Simulation summary

With DFT (PBEsol), we obtain for MgCdZn$_{4}$Te$_{6}$ (space group Pmm2, orthorhombic) a computed minimum direct energy gap of 1.161 eV. With PBE0+SOC, we obtain for GaAlB$_{2}$Sb$_{4}$ (space group Pmm2, orthorhombic) (+2% biaxial strain in the (001) plane) a computed minimum direct energy gap of 0.947 eV, an E$_{strained}$ − E$_{unstrained}$ of 7.796 meV/atom and an avg. in-plane stress (+ = tension) of 2.625 GPa. With HLE17, we obtain for CuAu-ordered GaAlN2 (space group P-4m2) (at 5 GPa) a computed minimum direct energy gap of 3.545 eV. With HSE12, we obtain for PbHgS$_{2}$ (space group P3m1, trigonal) a computed minimum direct energy gap of 1.544 eV. With MS0, we obtain for CaZnOS (space group P6$_{3}$mc, hexagonal) a computed minimum direct energy gap of 3.392 eV. Experiment gives it a band gap of 4.27 eV (powder, diffuse reflectance). With HSE06 hybrid DFT, we obtain for NaIrSSe (space group R3m) a computed minimum direct energy gap of 1.473 eV. Calculations on Al$_{5}$NP$_{4}$ (space group Imm2, orthorhombic) with DFT (PBEsol) yield a computed minimum direct energy gap of 0.422 eV. Calculations on C$_{2}$N$_{2}$ (space group Pbca, orthorhombic) (at 4 GPa) with RS-DDH yield a computed minimum direct energy gap of 7.018 eV. With RS-DDH, we obtain for HgV$_{2}$O$_{6}$ (space group C2/m, monoclinic) a computed minimum direct energy gap of 4.354 eV. With DFT (PBEsol), we obtain for Pb$_{2}$CdS$_{2}$Se (space group Cm, monoclinic) (+3% biaxial strain in the (001) plane) a computed minimum direct energy gap of 0.869 eV. Calculations on In$_{4}$GaSb$_{5}$ (space group Imm2, orthorhombic) with TPSSh yield a computed minimum direct energy gap of 0.151 eV. In experiments on Ga0.2In0.8Sb (alloy, F-43m), the band gap is 0.23 eV (polycrystal, 300 K, electrical and optical). Calculations on Sc$_{3}$In$_{2}$N$_{5}$ (space group C2/m, monoclinic) with HSE06 hybrid DFT yield a computed minimum direct energy gap of 2.651 eV. With HSE06 hybrid DFT, we obtain for ZrMnCoGe (space group F-43m, cubic) (-1.5% biaxial strain in the (001) plane) a computed minimum direct energy gap of 1.513 eV, an E$_{strained}$ − E$_{unstrained}$ of 7.846 meV/atom and an avg. in-plane stress (+ = tension) of -6.368 GPa. Calculations on TaGaSeCl4 (space group C2) (-3% uniaxial strain along [100], other dimensions held) with HSE06 hybrid DFT yield a computed minimum direct energy gap of 2.547 eV. With HSE06 hybrid DFT, we obtain for chalcopyrite LiInS2 (space group I-42d) a computed minimum direct energy gap of 3.310 eV. Measurements on LiInS2 (Pna21) find a band gap of 3.59 eV (298 K). Calculations on HfTiSn$_{2}$C$_{4}$ (space group P3m1, trigonal) (-1% biaxial strain in the (11-20) plane) with TASK yield a computed minimum direct energy gap of 1.880 eV.